Calculated properties

Formula & Symmetry & experimental value & Theory & Result \\
\hline
Lu2MoO6 & C2/c & - & DFT-HSE06 & high-frequency dielectric constant 4.15; minimum optical phonon frequency at q = 0 68 cm-1; ω_max(Γ) with LO–TO splitting 912 cm-1 \\
tetragonal Hf3GeO8 & I-42m, tetragonal & - & DFT-HSE06 & high-frequency dielectric constant 4.27; minimum optical phonon frequency at q = 0 85 cm-1; ω_max(Γ) with LO–TO splitting 804 cm-1 \\
huebnerite manganese tungstate & - & electronic permittivity 5.48 (monoclinic wolframite-type, single crystal, along b, 10 K, polarized infrared reflectivity) & HSE06, on the structure from r2SCAN+U & high-frequency dielectric constant 4.71 \\
orthorhombic Ba5Sc6O14 & Cmc21, orthorhombic & - & DFT-r2SCAN & high-frequency dielectric constant 3.43; minimum optical phonon frequency at q = 0 26 cm-1; ω_max(Γ) with LO–TO splitting 745 cm-1 \\
G-La2Si2O7 & P21/c & - & DFT-r2SCAN & high-frequency dielectric constant 3.22; minimum optical phonon frequency at q = 0 61 cm-1; ω_max(Γ) with LO–TO splitting 1123 cm-1 \\
rhombohedral MgHfN2 & R-3m, rhombohedral & - & DFT-r2SCAN & high-frequency dielectric constant 7.18; minimum optical phonon frequency at q = 0 156 cm-1; ω_max(Γ) with LO–TO splitting 675 cm-1 \\
hexagonal AuScO2 & P63/mmc, hexagonal & - & DFT-r2SCAN & high-frequency dielectric constant 6.61; minimum optical phonon frequency at q = 0 46 cm-1; ω_max(Γ) with LO–TO splitting 696 cm-1 \\
rhombohedral Zn2Ga2O5 & R3m, rhombohedral & - & DFT-r2SCAN & high-frequency dielectric constant 4.07; minimum optical phonon frequency at q = 0 65 cm-1; ω_max(Γ) with LO–TO splitting 731 cm-1 \\